{"formula": "Sn3Ti3Sc2Zr", "sg": "Amm2", "xc": "HSE", "density of states within about 0.2 eV of the Fermi level [states/eV per atom]": 0.755}
{"formula": "AlSr2NbO6", "sg": "P4/mmm", "case": "P4/mmm order with 67% unlike pairs", "xc": "r2SCAN+rVV10", "remark": "doubtful: it includes the strain energy of another functional's geometry", "energy relative to the P4/mmm order with 33% unlike pairs [meV/atom]": -16.13}
{"formula": "FePtF6", "sg": "P-31c", "xc": "GGA-PBEsol", "volume [Å³ per atom]": 12.3}
{"formula": "HgZnCdMgS4", "sg": "Pmm2", "case": "cell parameters taken from MgCdZnHgSe4", "xc": "PET-OMAD-S (machine-learned potential)", "shear modulus (Hill average) [GPa]": 20.68, "Young's modulus (Hill average) [GPa]": 51.02, "Poisson's ratio (Hill average)": 0.234, "longitudinal speed of sound in a polycrystal [km/s]": 3.767, "transverse speed of sound in a polycrystal [km/s]": 2.220, "elastic Debye temperature [K]": 246.4}
{"formula": "HfZrMoS6", "sg": "P-31m", "xc": "r2SCAN+D3(BJ)", "density of states within about 0.4 eV of the Fermi level [states/eV per atom]": 0.381, "energy relative to the P312 order [meV/atom]": -28.02}
{"formula": "Zn4SSeTe2", "sg": "I-42m", "xc": "PBE0", "onset of strong absorption (10 per μm) [eV]": 3.927, "reflectance at 589 nm [%]": 21.15, "refractive index at 589 nm": 2.703, "extinction coefficient at 589 nm": 0.000, "refractive index at 193 nm": 3.679, "extinction coefficient at 193 nm": 2.489}
{"formula": "In2CoAu3", "sg": "P3m1", "xc": "HSE", "net magnetic moment [μB per atom]": 0.30}
{"formula": "Mo2WS2Se2Te2", "sg": "P3m1", "case": "4% unlike-species pairs, P3m1 ordering", "xc": "sX-LDA", "theoretical band gap [eV]": 0.00}
{"formula": "U3O8", "sg": "Cmmm", "case": "started as Cmmm", "xc": "HSE", "remark": "doubtful", "theoretical band gap [eV]": 1.53, "measured": "U3O8 (Amm2): band gap = 1.89 eV (film, UV-vis spectroscopy)"}
{"formula": "Hf4ZrRh", "sg": "P4/mmm", "case": "+1% uniaxial strain along [001]", "xc": "r²SCAN", "mean transverse strain [%]": -0.347}
{"formula": "Ti2Ta5W", "sg": "P-4m2", "xc": "HSE", "formation energy [eV per atom]": 0.01}
{"formula": "InPd5Lu4", "sg": "P4/mmm", "xc": "SevenNet-l3i5 (machine-learned potential)", "shear modulus (Hill average) [GPa]": 20.45, "Young's modulus (Hill average) [GPa]": 57.52, "elastic constant C11 [GPa]": 128.4, "elastic constant C12 [GPa]": 90.18, "elastic constant C13 [GPa]": 87.36, "elastic constant C33 [GPa]": 132.3}
{"formula": "Pb2Bi2S5", "sg": "P3m1", "case": "P3m1 order with 21% unlike pairs", "xc": "SOGGA", "remark": "doubtful: it includes the strain energy of another functional's geometry", "energy relative to the P-3m1 order with 29% unlike pairs [meV/atom]": 62.83}
{"formula": "AlAg2", "sg": "Cmmm", "case": "+1% uniaxial deformation along [010]", "xc": "r²SCAN", "longest distance from Al to its first shell of neighbours [Å]": 3.000, "mean transverse strain [%]": -0.433}
{"formula": "Cr3Pt12Al", "sg": "P4/mmm", "xc": "optB88-vdW", "net magnetic moment [μB per atom]": 0.48}
{"formula": "CuLiPb2S2F2", "sg": "P-4m2", "xc": "SevenNet-0 (machine-learned potential)", "lowest optical phonon at the zone centre (negative if imaginary) [cm⁻¹]": 38.14}